Li₂FeTeO₆ (P1) by r²SCAN+U => D_calc 4.75 g/cm³
LiScO2 (I41/amd) by r²SCAN+rVV10 => volume per atom 10.0 Å^3/atom
AgGaS₂ (Pmc2₁) by HSE => volume per atom 21.8 Å^3/atom; vs experiment: AgGaS2 (I-42d): volume = 21.15 Å³/atom (diffraction)
HgF (I4/mmm) by r²SCAN+rVV10 => B0 56 GPa
MnSc₂Se₄ (Fd3̄m) by r²SCAN+rVV10 => calculated min. direct gap 1.25 eV
Ti₇Fe₉Si₂ (R3̄m) by GGA-PBE => formation energy per atom -0.46 eV/atom
ZrBr₂ (R3m) by optB86b-vdW => net spin moment 0.00 μ_B/atom
MnFe₂O₆ (P312) by r²SCAN => net spin moment 0.11 μ_B/atom
Rb3YF6 (P21/c) by GGA-PBEsol => D_calc 3.70 g/cm³
LuRh₆SbAs₃ (P6̄m2) by r²SCAN => formation energy per atom -0.69 eV/atom
Cs2NiSbAs (Ama2) by TASK => calculated min. direct gap minus Eg (TASK mGGA) 0.06 eV
Na₃FeO₄ (C2/c) by r²SCAN+U => D_calc 3.60 g/cm³
LiCeMgHg (P4/nmm) by r²SCAN => D_calc 6.35 g/cm³, signed distance to the hull of all other phases (positive above) 20 meV/atom, E_coh 2.19 eV/atom, total density of states (TDOS) at EF 0.48 per eV per atom
wurtzite ZnO by r²SCAN => clamped-ion permittivity ε∞ computed with the r2SCAN functional 4.39; vs experiment: electronic permittivity = 3.7 (wurtzite, 298 K)
Sc₄Ru₇As₆ (Im3̄m) by r²SCAN => formation energy per atom -0.86 eV/atom
TlAgI2 (I4/mcm) by HSE06+D3 => formation energy per atom -0.51 eV/atom
LiGaF₄ (Cmmm) by r²SCAN => net spin moment 0.00 μ_B/atom
CrSb3 (Im-3) by r²SCAN => volume per atom 27.1 Å^3/atom
RuSeS (P2₁3) by GGA-PBE => net spin moment 0.00 μ_B/atom
TmAgF₄ (Pmn2₁) by r²SCAN (remark: 4f moments left out) => net spin moment 0.00 μ_B/atom
Fe2W2O9 (I4/m) by r²SCAN+U => net spin moment 0.00 μ_B/atom
SrBeGeO₄ (Cc) by HSE => calculated min. direct gap 5.92 eV, D_calc 4.36 g/cm³, signed distance to the hull of all other phases (positive above) 13 meV/atom
layered double perovskite Cs₄Bi₂MnCl₁₂ by r²SCAN+U+rVV10 => D_calc 4.01 g/cm³, signed distance to the hull of all other phases (positive above) -1 meV/atom
Ba₂Cu₂ThSe₅ (C2/m) by r²SCAN+rVV10 => formation energy per atom -1.68 eV/atom